According to MACE-MPA-0 (machine-learned potential), MgZnS2 (Pmc2_1) has a cell volume per atom of 22 Å³/atom.

At the r²SCAN level, neutral V_La in La4Mg3Zn (Im-3m) (32 atoms per supercell) shows a density of states within about 0.4 eV of the Fermi energy of 0.988 states/eV per atom.

At the rSCAN level, N_O (site 1 of 3) in lead zirconate titanate 50/50 (I4mm) (doped with 16.7% nitrogen) shows a computed widest band gap in the vicinity of the Fermi level of 1.245 eV and a computed energy gap between occupied and unoccupied states of 0.000 eV.

At the GGA-PBEsol level, a neutral P vacancy in InAlAsP (Pmm2) (32-atom cell) shows a mean outward displacement of first-shell atoms from the defect site of -0.175 angstrom and a largest atomic shift in the host crystal of 0.510 angstrom.

At the GGA-PBE level, Si3SnGe2 (Cm) shows an energy of mixing ΔE_mix (reference states: SiGe and SiSn, both in space group Cm) of 26.32 meV atom⁻¹.

According to GGA-PBEsol, the (100) surface of ZrCuSiAs (P4/nmm) (3.6 Å film) has an E_surf of 1.7 J m⁻².

At the GGA-PBE level, Sr2SnBiP2(110) (P4mm) (d_slab = 12.6 Å) shows an E_surf of 0.3 J m⁻².

According to GGA-PBE, PtCuAl4 (I422) has a density of states within about 0.4 eV of the Fermi energy of 0.373 states/eV per atom.

At the GGA-PBE level, Co2FeAl(110) (P4/mmm) (d_slab = 6.1 Å) shows a net spin moment of 1.3 μ_B/atom.

According to SevenNet-0 (machine-learned potential), TiVSi4 (F222) has a frequency of the lowest Γ-point optical mode (negative values denote imaginary frequencies) of 147.3 cm^-1.

According to GGA-PBE, Ga3AsSb2(010) (Imm2) (d_slab = 6.3 Å) (remark: doubtful: it includes the strain energy of another functional's geometry) has an E_surf of 0.5 J m⁻².

According to GGA-PBEsol, the (111) surface of Ba (Fm-3m) (10.7 Å film) (remark: doubtful) has a density of states within about 0.2 eV of the Fermi energy of 1.931 states/eV per atom.

At the revPBE+SOC level, Pd2AuAgCu2Sn2 (Pm) (remark: doubtful: it includes the strain energy of another functional's geometry) shows a formation enthalpy of -0.2 eV per atom.

According to PET-OMAD-S (machine-learned potential), In2GaNAs2 (Imm2) has a frequency of the lowest Γ-point optical mode (negative values denote imaginary frequencies) of 49.42 cm^-1.

According to r²SCAN, rock-salt titanium(III) nitride (Fm-3m) has a density of states within about 0.2 eV of the Fermi energy of 0.397 states/eV per atom and a Fermi-surface average of vF of 7.454 10⁵ m/s.

According to revPBE+D3, the (010) surface of In2GaAsSb2 (Imm2) (13.5 Å film) has an IP of 4.2 eV.

At the GGA-PBEsol level, the (11-20) surface of InAl2N2P (P3m1) (3.5 Å film) shows a computed min. direct gap of 2.170 eV.

According to GGA-PBE, titanium disulphide(110) (I-42d) (d_slab = 7.6 Å) has an IP of 6.6 eV.

At the r2SCAN+D3(BJ) level, Bi_Te in Hf2S2SeTe (P3m1) (substituted fraction x = 1/4) shows a substitutional energy of 1.6 eV.

At the HSE level, an isolated sheet of Sb2Se2Te (R3m) (3L) shows a computed band gap Eg of 0.2 eV.

According to r2SCAN+D3(BJ), Bi3SbTe6 (Pm) has a cell parameter a of 7.565 angstrom, a b-axis lattice constant of 4.363 angstrom, a c-axis lattice parameter of 10.74 angstrom, a theoretical density of 7.294 g/cm3, an avg. NN distance rNN of 3.059 angstrom and a β angle of the conventional unit cell of 103.5 degrees.

According to PBE+D3(BJ), S substituting for Se in 2H-WSe2 (P63/mmc) (1 in 16) has a cell parameter a of 3.269 angstrom, a c-axis lattice parameter of 12.75 angstrom, a mean dopant-site bond length (CN = 3) of 2.412 angstrom and a relative change in volume per atom of -0.707 %.

According to GGA-PBE, CuZnSe2(11-20) (R3m) (d_slab = 4.0 Å) has an avg. NN distance rNN of 2.336 angstrom, a distance between the top and bottom atomic planes of the slab of 2.619 angstrom and a minimum distance between any two atoms of 2.305 angstrom.

According to GGA-PBEsol, BaMn2Sb2 (I4/mmm) has a cell parameter a of 4.296 angstrom and a c-axis lattice parameter of 13.70 angstrom. As measured, it has a = 4.397, c = 14.33 Å (tetragonal ThCr2Si2-type, single crystal, 300 K, single-crystal XRD).

According to r²SCAN, CdHgTe2(11-20) (P3m1) (d_slab = 6.9 Å) has an EA of 3.8 eV.

According to PET-OMat-S+D3(BJ) (machine-learned potential), InAlAsSb (Pm) has a formation enthalpy of -0.1 eV per atom.

According to GGA-PBEsol, LaCu2Sn2(100) (P4/nmm) (d_slab = 6.7 Å) has a computed band gap Eg of 0.0 eV.

At the GGA-PBEsol level, neutral W_Mo in a sheet of WMo2S6 (relative to the pure elements, supercell of 36 atoms) shows a formation energy of 0.2 eV.

At the GGA-PBEsol level, a neutral Mg vacancy in CaMgO4 (P21/c) (24-atom cell, from the pure elements) shows a formation energy of 7.4 eV.

According to rev-vdW-DF2, Mn substituting for Ti in TiBr3 (R-3) (12.5% Mn) has a cell parameter a of 6.358 angstrom, a c-axis lattice parameter of 18.55 angstrom, a mean dopant-site bond length (CN = 6) of 2.632 angstrom and a relative change in volume per atom of 0.989 %.

According to rSCAN, germanium-IV has a density of states within about 0.4 eV of the Fermi energy of 0.145 states/eV per atom.

At the DFT-LDA level, W substituting for In (site 3 of 3) in In3GaO6 (R3) (1 in 12) (remark: doubtful: it includes the strain energy of another functional's geometry) shows a substitutional energy of 1.7 eV.